First-principles data

Within PBEsol+SOC, YAuZn2Ge (I4mm, #107) (with the lattice vectors of CaAuZn2Ge) is found to have a density of electronic states g(E) within roughly 0.2 eV on either side of the Fermi level of 0.367 states/eV per atom.
Pb3SeOI2 (Cm, #8) was studied in GGA-PBEsol, where its E_form equals -0.74 eV per atom.
Within rigid-ion Morse (force field), CaSr4O5 (C2/m) is found to have a lowest zone-centre optic mode frequency (negative when imaginary) of 93.31 cm⁻¹.
Y2Ag2In3 (C2/m, #12) was studied in GGA-PBEsol, where its density of electronic states g(E) within roughly 0.2 eV on either side of the Fermi level equals 0.471 states/eV per atom.
Within GGA-PBEsol, ScMo2AlIn3 (Cm, #8) is found to have a longitudinal sound speed in the polycrystalline material of 5.198 km/s, an aggregate shear-wave velocity V_S of 2.854 km/s and a Debye temperature (elastic) of 356.1 K.
TiZnGa (P63/mmc) was studied in r²SCAN, where its volume per atom equals 15.1 Å³ per atom.
CaPb2Te3 (Immm) (-1% uniaxial strain along [010]) was studied in GGA-PBEsol, where its calculated E_g equals 1.07 eV.
RuCrP2 (Pmc21, #26) was studied in r²SCAN, where its E_form equals -0.48 eV per atom.
Within GGA-PBEsol, K2Al2IBr5 (P1) (on the lattice of K2In2IBr5) is found to have a calculated E_g of 1.45 eV.
Within GGA-PBEsol, WIr2Co (Cmcm, #63) is found to have a mass per unit volume of 19.50 g/cm3, a mean nearest-neighbour distance of 2.615 angstrom, a lattice constant a of 5.386 angstrom, a b-axis lattice constant of 9.293 angstrom, a c-axis lattice parameter of 4.269 angstrom and an avg. NN distance at the Ir site (12 neighbors) of 2.668 angstrom.
Within r²SCAN, K2CaTiSe4 (P-1, #2) (atomic ordering with P2/m symmetry) is found to have a lattice constant a of 4.005 angstrom, a b-axis lattice constant of 7.125 angstrom, a c-axis lattice parameter of 7.862 angstrom, a mass per unit volume of 3.723 g/cm3 and a mean nearest-neighbour distance of 2.815 angstrom.
Within PBEsol+DMFT, MnCdNi2 (I4/mmm, #139) (with the lattice vectors of MnCdAl2) is found to have a largest paramagnetic-state d-shell local moment at long times of 3.723 μB and an instantaneous d-shell moment (maximum over sites) of 3.819 μB.
SrTa2O6 (P4/mmm, #123) was studied in optB88-vdW, where its volume per atom equals 13.9 Å³ per atom. Experimentally, SrTa2O6 (Pnma) has a volume of 13.12 Å³/atom (diffraction).
Within HSEsol, W7Co6 (R-3m, #166) is found to have a calculated E_g of 0.00 eV.
CaBiS2Br (C2/m, #12) was studied in r²SCAN, where its volume per atom equals 27.7 Å³ per atom.
Within PBE0, EuHCl (P4/nmm, #129) (under uniaxial strain of +1% in the [110] direction) is found to have a magnetic moment per atom of 2.33 μ_B/atom.